{"compound": "WGeSi", "space_group": "Cm", "system": "+1.6% uniaxial strain along [001]", "method": "GGA-PBEsol", "largest W–ligand distance in the first coordination shell [Å]": 2.746, "average strain perpendicular to the loading direction [%]": -0.291}
{"compound": "FeCoPtNi", "space_group": "Pmmm", "method": "GGA-PBEsol", "volume [Å3/atom]": 11.9}
{"compound": "TeMoO6", "space_group": "P4/mmm", "method": "r²SCAN", "remark": "doubtful", "mean density of states in a window of roughly ±0.2 eV centred on E_F [states/eV per atom]": 0.063}
{"compound": "Al5PAs4", "space_group": "R3m", "method": "GFN1-xTB (tight binding)", "min. optical phonon freq. at Γ (imag. as negative) [1/cm]": 39.35}
{"compound": "HfZr3O8", "space_group": "Pmm2", "method": "PET-OMat-S (machine-learned potential)", "volume [Å3/atom]": 11.5}
{"compound": "MgZn2O3", "space_group": "P63mc", "method": "PBE0@PBE", "computed minimum direct energy gap [eV]": 3.945, "experiment": "MgZn2O3 (alloy, P63mc): band gap 3.99 eV (film, optical transmission)"}
{"compound": "tin(IV) sulfide", "system": "freestanding sheet", "method": "GGA-PBEsol", "ionization potential (IP) [eV]": 6.33}
{"compound": "Cs4ClBr3", "space_group": "Cmmm", "method": "GGA-PBE", "density [g/cm^3]": 4.076, "average distance from each atom to its closest neighbor [Å]": 3.737, "lattice constant a [Å]": 8.698, "unit-cell parameter b [Å]": 17.39, "unit cell dimension c [Å]": 4.346, "mean distance between the cesium site and the 14 closest atoms [Å]": 4.015}
{"compound": "AgAu2Pt", "space_group": "F-43m", "method": "PET-MAD-S 1.6 (machine-learned potential)", "enthalpy of formation [eV per atom]": 0.06}
{"compound": "A15 Mo3Al", "method": "r²SCAN", "mean density of states in a window of roughly ±0.2 eV centred on E_F [states/eV per atom]": 0.432}
{"compound": "Mg3Al2N4", "space_group": "C2/c", "method": "GGA-PBE", "volume [Å3/atom]": 11.1}
{"compound": "YSc2In2N5", "space_group": "R-3m", "system": "-0.5% biaxial strain in the (11-20) plane", "method": "GGA-PBEsol", "volume [Å3/atom]": 12.2}
{"compound": "In4AlAs5", "space_group": "R3m", "method": "LAK", "enthalpy of formation [eV per atom]": -0.46}
{"compound": "TaSbSe5", "space_group": "I4mm", "method": "LAK", "remark": "doubtful: it includes the strain energy of another functional's geometry", "enthalpy of formation [eV per atom]": 0.11}
{"compound": "Cs2Cd2Sb2SeS5", "space_group": "Cm", "method": "PET-MAD-S 1.6 (machine-learned potential)", "volume [Å3/atom]": 31.5}
{"compound": "NaLiFe2F6", "space_group": "Amm2", "method": "SevenNet-l3i5 (machine-learned potential)", "remark": "doubtful: it relaxed to a cell whose proportions differ from the given one's by over 8%", "min. optical phonon freq. at Γ (imag. as negative) [1/cm]": -116.0}
{"compound": "SnPb3Se4", "space_group": "Pm-3m", "method": "MACE-MPA-0 (machine-learned potential)", "volume [Å3/atom]": 29.6}
{"compound": "Pb6SnS7", "space_group": "R-3", "method": "SCAN", "remark": "doubtful: the gap is so narrow that the bands may be inverted", "electron effective mass m* [m_e]": 0.14}
{"compound": "Bi2Se2Te", "system": "freestanding sheet, -1% biaxial strain in its plane", "method": "GGA-PBE", "ionization potential (IP) [eV]": 5.89}
{"compound": "PbZn2Se3", "space_group": "Immm", "method": "MACE-MPA-0 (machine-learned potential)", "enthalpy of formation [eV per atom]": -0.40}
{"compound": "SiGe7", "space_group": "P3m1", "system": "-3% uniaxial strain along [0001]", "method": "GFN1-xTB (tight binding)", "elastic strain energy [meV per atom]": 7.809, "applied uniaxial stress (σ > 0 for tension) [GPa]": -3.470}
{"compound": "Sc5AlN6", "space_group": "C2/m", "system": "+2.25% uniaxial strain along [100]", "method": "LDA", "remark": "doubtful: the gap is so narrow that the bands may be crossed or inverted", "computed minimum direct energy gap [eV]": 0.563}
{"compound": "rock-salt PbTe", "space_group": "Fm-3m", "system": "at 3 GPa", "method": "PBE0@PBE", "computed minimum direct energy gap [eV]": 1.308, "experiment": "PbTe (rocksalt, Fm-3m) at ambient pressure: smallest direct gap 0.32 eV (300 K)"}
{"compound": "Ta2NbC3", "space_group": "Ima2", "method": "MACE-MPA-0 (machine-learned potential)", "remark": "without LO-TO splitting", "top zone-centre optical mode [1/cm]": 666}